Simulation summary

We ran DFT-PBEsol on PdSe in Fm-3m, no. 225 and found that its volume is 17.6 Å³ per atom. When PdSe (P42/mbc) is measured, the volume is 19.50 Å³/atom (153 K, diffraction).
When TaFe<sub>6</sub>Si<sub>6</sub> in Cmmm, no. 65 is calculated with PET-OMat-S (machine-learned potential), the volume is 12.0 Å³ per atom.
We ran DFT (LDA) on SnSi<sub>7</sub> in R3, no. 146 (at 6 GPa) and found that its volume is 17.6 Å³ per atom.
When RuNiGeSi in P21 (-0.5% uniaxial strain along [010]) is calculated with DFT-PBEsol, the volume is 12.6 Å³ per atom.
We ran SevenNet-l3i5 (machine-learned potential) on Sr<sub>2</sub>ZrSnO<sub>6</sub> in P4/mmm, no. 123 and found that its volume is 14.3 Å³ per atom.
When fluorite SiO<sub>2</sub> is calculated with DFT-PBEsol, the volume is 8.0 Å³ per atom. As measured, SiO2 (P3221) has a volume of 12.57 Å³/atom (diffraction).
When Ca<sub>2</sub>Si<sub>3</sub>C in R32, no. 155 (+2.4% uniaxial strain along [1-100]) is calculated with PET-MAD-S 1.6 (machine-learned potential), the volume is 17.8 Å³ per atom.
We ran SevenNet-l3i5+D3(BJ) (machine-learned potential) on Cd<sub>2</sub>Zn<sub>3</sub>Se<sub>5</sub> in R3m, no. 160 and found that its volume is 25.0 Å³ per atom.
We ran MACE-MPA-0 (machine-learned potential) on Pt2Pd3Ge2Sn3 in P3m1 (at 2 GPa) and found that its volume is 20.3 Å³ per atom.
We ran DFT-PBE on Cs<sub>2</sub>LiScCl<sub>6</sub> in R-3m, no. 166 and found that its volume is 29.2 Å³ per atom. Experimentally, it has a volume of 27.66 Å³/atom (diffraction).
When Na<sub>3</sub>FeO<sub>4</sub> in Pmn2<sub>1</sub>, no. 31 is calculated with DFT (LDA), the volume is 11.9 Å³ per atom.
We ran DFT-PBE on TiMoN<sub>2</sub>O<sub>2</sub> in C2/m, no. 12 (+0.5% biaxial strain in the (010) plane) and found that its volume is 12.9 Å³ per atom.
When Ge2Sb2Se2Te3 in Cm is calculated with PET-OMat-S (machine-learned potential), the volume is 30.3 Å³ per atom.
We ran DFT-r2SCAN on Mn<sub>3</sub>PtO in P-4m2, no. 115 (+1.6% uniaxial strain along [110]) and found that its volume is 13.5 Å³ per atom.
We ran DFT-PBEsol on HgSnN<sub>2</sub> in R3m, no. 160 (+1.2% uniaxial strain along [11-20]) and found that its volume is 16.3 Å³ per atom.
We ran PET-OMat-S+D3(BJ) (machine-learned potential) on Al2TeSe in R3m and found that its volume is 27.3 Å³ per atom.
We ran DFT (LDA) on BiRuO<sub>3</sub> in P4mm, no. 99 (at 10 GPa) and found that its volume is 11.7 Å³ per atom.
When PbSnS2 in Cm is calculated with DFT-PBEsol, the volume is 24.7 Å³ per atom.
We ran DFT-PBEsol on rock-salt KCl and found that its volume is 30.5 Å³ per atom. In the lab, it shows a volume of 31.15 Å³/atom (diffraction).
We ran PBE+D3(BJ) on PtS2 in P63mc and found that its volume is 18.5 Å³ per atom. Experiment gives PtS2 (P-3m1) a volume of 18.26 Å³/atom (diffraction).
When PdNi3Sn2Si2 in Pm is calculated with WC, the volume is 15.3 Å³ per atom.
When TaPtAl2 in I4/mmm is calculated with DFT-PBEsol, the volume is 15.5 Å³ per atom.
We ran SevenNet-l3i5 (machine-learned potential) on Heusler AuCuZn<sub>2</sub> in Fm-3m, no. 225 (-1% uniaxial strain along [111]) and found that its volume is 14.8 Å³ per atom. In the lab, unstrained AuCuZn2 (Fm-3m) shows a volume of 14.38 Å³/atom (diffraction).
We ran PET-OMat-S (machine-learned potential) on CoSi in Pmmn and found that its volume is 11.2 Å³ per atom.